First-principles data

Mo2SSe2Te in Pmn21, neutral vacant Te site, 24-atom supercell
functional: optB88-vdW
calculated largest energy gap near the Fermi level: 0.317 eV
calculated energy gap between occupied and unoccupied states: 0.317 eV

Ba3Sr in P-6m2, (11-20) surface, 4.3 Å film
functional: HSEsol
remark: doubtful: it includes the strain energy of another functional's geometry
surface energy: 0.4 J/m^2

YPdAs2 in C2/m, neutral H in an interstitial position, 32-atom supercell, elemental reference states
functional: PET-OMAD-S (machine-learned potential)
ΔE_f: 0.4 eV

MgAg2GeS4 in I-4, (100) surface, 14.1-Å-thick slab
functional: r2SCAN+rVV10
valence band maximum below the vacuum level: 6.3 eV

silver aluminum selenide (AgAlSe2) in P-4m2, Zn replacing Ag, 1 in every 8 substituted
functional: PBEsol
calculated largest energy gap near the Fermi level: 0.540 eV
calculated energy gap between occupied and unoccupied states: 0.000 eV
experiment: undoped AgAlSe2 (chalcopyrite, I-42d): band gap 2.55 eV

LiNiF3 in R-3, neutral Ni-on-Li antisite defect, 40-atom supercell, elemental reference states
functional: PBEsol
ΔE_f: 5.2 eV

RuAuZn2 in P4/mmm, neutral Au-on-Zn antisite, 32-atom cell, from the pure elements
functional: PBEsol
ΔE_f: 1.3 eV

Au4AgCu2Sn5 in P3m1, neutral vacant Au site (site 2 of 4), 36-atom supercell, elemental reference states
functional: PBEsol
ΔE_f: 0.6 eV

Ni3Ag6Sb2 in C2/m
functional: BEEF-vdW
electronic DOS in a window of about ±0.4 eV centered on the Fermi energy: 0.512 states/eV per atom

SnGeS2Se2 in Cm, sheet, 4 layers
functional: rev-vdW-DF2
remark: doubtful
valence band maximum below the vacuum level: 5.7 eV

Ta3MoAsP3 in Amm2, neutral interstitial As, 24-atom supercell
functional: HISS
remark: doubtful: the average over energy may be far from the value at the Fermi level itself, and can even change the other way
electronic DOS in a window of about ±0.4 eV centered on the Fermi energy: 0.286 states/eV per atom

SnHfNb2S8 in P2/m, neutral Sn-on-S antisite defect (next to 1 Nb and 2 Sn), 24-atom supercell
functional: r2SCAN+D3(BJ)
mean radial shift ⟨Δr⟩ of the defect's first neighbours (negative if inward): 0.029 angstrom
maximum host-atom displacement Δr_max: 0.399 angstrom

Sc2CrO6 in I-42m
functional: DD-r2SCANH
calculated band-gap energy: 3.6 eV

LiZrPtGa in F-43m, (110) surface, 11.1-Å-thick slab
functional: r2SCAN
surface energy: 1.7 J/m^2

TaSiTe in P4/nmm, 2D form, 1 ML
functional: r2SCAN+rVV10
electronic DOS in a window of about ±0.2 eV centered on the Fermi energy: 0.403 states/eV per atom

Fe2Co5Ni4Pd in C2/m
functional: EAM (force field)
polycrystalline transverse sound velocity: 2.541 km/s
θ_D from elastic constants: 376.3 K

Au2CuSn3 in P312
functional: r2SCAN
lattice constant a: 7.446 angstrom
unit-cell edge length c: 5.400 angstrom

ScNiSn in P-62m, (10-10) surface, 12.3-Å-thick slab
functional: PBEsol
electronic DOS in a window of about ±0.2 eV centered on the Fermi energy: 0.621 states/eV per atom

cadmium oxide (CdO) in P63/m, (0001) surface, 7.4-Å-thick slab
functional: PBEsol+D3(BJ)
calculated band-gap energy: 1.0 eV
experiment: bulk CdO (Fm-3m): band gap 0.8 eV

Fe3CoP4 in Pm, neutral vacant P site (site 4 of 4), 32-atom supercell
functional: PBEsol
mean radial shift ⟨Δr⟩ of the defect's first neighbours (negative if inward): 0.031 angstrom
maximum host-atom displacement Δr_max: 0.117 angstrom

Y5RhAu4 in P4/mmm, (110) surface, 7.5-Å-thick slab
functional: LDA
electron work function: 3.1 eV

Au12AgZn3 in P4/mmm
functional: AM05
electronic DOS in a window of about ±0.4 eV centered on the Fermi energy: 0.281 states/eV per atom

V3S2 in I4/mmm, 2D form, 1 ML
functional: rev-vdW-DF2
remark: doubtful
electronic DOS in a window of about ±0.2 eV centered on the Fermi energy: 0.584 states/eV per atom

CsK2At3 in P-3m1, (10-10) surface, 13.5-Å-thick slab
functional: HSE06
calculated band-gap energy: 3.0 eV